[HSE06 hybrid DFT] SrCaPb (No. 62), substitutional tin impurity at the lead site, substitution level 1/8: calculated largest gap near EF = 0.655 eV, calculated gap between the highest occupied and lowest unoccupied levels = 0.655 eV
[DFT (PBEsol)] SrSnS2(010) (No. 11), thickness t = 4.1 Å: average nearest-neighbor distance = 2.699 angstrom, distance between the top and bottom atomic planes of the slab = 2.026 angstrom, shortest interatomic contact = 2.660 angstrom
[BLYP] Ni2AuZn (I-4m2), (100) surface, 3.7 Å film: N(E) within ~0.2 eV of EF = 0.965 states/eV per atom
[DFT (PBEsol)] CoPt5Ni6(001) (No. 71), thickness t = 5.6 Å: N(E) within ~0.2 eV of EF = 1.491 states/eV per atom, spin polarization near EF = -52.17 %, largest local magnetic moment (spin contribution) = 2.006 μB
[HSE06 hybrid DFT] SrCuBiS3 (No. 63), neutral copper-on-strontium antisite defect, calculated in a cell of 36 atoms (remark: doubtful): calculated largest gap near EF = 1.123 eV
[DFT (PBEsol)] rhombohedral double perovskite Ba2BiTaO6, substitutional gadolinium impurity at the tantalum site, substitution level 1/4: calculated largest gap near EF = 1.739 eV, calculated gap between the highest occupied and lowest unoccupied levels = 0.000 eV [lab value: Ba2BiTaO6 (R-3): band gap 3.2 eV (film, 40 nm, optical absorption)]
[DFT (PBEsol)] Sn3Te (No. 123), substitutional sulfur impurity at the tellurium site, substitution level 1/8: N(E) within ~0.4 eV of EF = 0.436 states/eV per atom
[optB86b-vdW] WTiMo2Te8 (No. 187): N(E) within ~0.4 eV of EF = 0.298 states/eV per atom
[DFT-LDA] MnFe3 (No. 123), substitutional chromium impurity at the manganese site, 25% Cr-doped (remark: doubtful): N(E) within ~0.4 eV of EF = 1.181 states/eV per atom, spin polarization near EF = 27.68 %, net spin magnetic moment per cell = 26.38 μB, largest local magnetic moment (spin contribution) = 2.232 μB
[optB88-vdW] Mg3Nb6O11 (No. 164), substitutional lithium impurity at the magnesium site (4-fold site), substitution level 1/9 (remark: doubtful: it includes the strain energy of another functional's geometry): energy of substitution = 0.76 eV
[AM05] LaBi3In4O12 (No. 6) (remark: doubtful: it includes the strain energy of another functional's geometry): alloy formation enthalpy from the Pnma parent compounds LaInO3 and BiInO3 = 1.618 meV atom⁻¹
[DFT (PBEsol)] BeZn2S3(010) (No. 44), thickness t = 21.9 Å: VBM depth below vacuum = 6.01 eV
[rVV10] Pt5S4Se3Te3 (P3m1), neutral Te-on-Se antisite (site 1 of 3), 45-atom cell, from the pure elements: formation energy = 0.19 eV
[HISS] Rb4KH5(11-20) (No. 166), thickness t = 4.1 Å: VBM depth below vacuum = 4.28 eV
[vdW-DF-cx] Nb6RuIn (No. 200), substitutional gold impurity at the ruthenium site, substitution level 1/4 (remark: doubtful: it includes the strain energy of another functional's geometry): energy of substitution = 0.39 eV
[DFT (PBEsol)] BaGa3Al (No. 107) (remark: without LO-TO splitting): highest phonon wavenumber at q = 0 (without LO–TO splitting) = 279 cm-1
[DFT (PBEsol)] Co2NiAl(100) (No. 119), thickness t = 3.6 Å: N(E) within ~0.2 eV of EF = 1.256 states/eV per atom, spin polarization near EF = -60.56 %, largest local magnetic moment (spin contribution) = 1.602 μB
[r2SCAN meta-GGA] Ga2BiSbO8 (Cmmm), neutral Bi vacancy, 48-atom cell: average displacement of first-nearest-neighbor atoms away from the defect site = 0.063 angstrom, max. displacement of host atoms = 0.091 angstrom
[DFT (PBEsol)] Mg5Zn (No. 155), substitutional aluminum impurity at the zinc site, substitution level 1/8: energy of substitution = 0.11 eV
[DFT (PBEsol)] HoPO4, (110)-cut slab, around 10 Å in thickness: VBM depth below vacuum = 6.71 eV
[DFT (PBEsol)] ZnCd3O8 (R-3): bulk modulus B = 129 GPa
[r2SCAN meta-GGA] Mg3Y2Au4(10-10) (No. 164), thickness t = 8.2 Å (remark: doubtful: the cells may differ in a second way, such as a distortion that only some of them made, so their differences needn't come from the stated change): N(E) within ~0.2 eV of EF = 0.561 states/eV per atom
[HSE03] BiSb2GaTe6 (Cm), sheet, 1 layer: calculated minimum vertical band gap = 0.780 eV
[MACE-MPA-0 (machine-learned potential)] Nb4Ru5Zn (No. 123): average volume per atom = 15.7 Å3/atom